Q: What does PBEsol give for La3AuAg3 (Imm2, #44)?
A: The bulk modulus is 54 GPa.

Task: estimate the MACE-MPA-0 (machine-learned potential) result for NaMg2AlSeS3 (Cm, #8).
Answer: bulk modulus 44 GPa

Q: What does PBEsol give for Y2IrNi (P21/m)?
A: The bulk modulus is 99 GPa.

Task: estimate the PBEsol result for HgAlGaSe2 (C2/m, #12).
Answer: bulk modulus 20 GPa

Task: estimate the rVV10 result for CaFAt (P4/nmm).
Answer: bulk modulus 28 GPa

Q: What does PET-OMAD-S (machine-learned potential) give for In2GeS (I-42d)?
A: The bulk modulus is 47 GPa.

Task: estimate the PET-OMAD-S (machine-learned potential) result for Ta3Pt4 (I4/mmm, #139).
Answer: bulk modulus 246 GPa

As measured, NpAs (Fm-3m) has a bulk modulus of 75.3 GPa (295 K, High-pressure X-ray diffraction).
Q: What does MACE-MPA-0 (machine-learned potential) give for CsCl-type NpAs?
A: The bulk modulus is 88 GPa.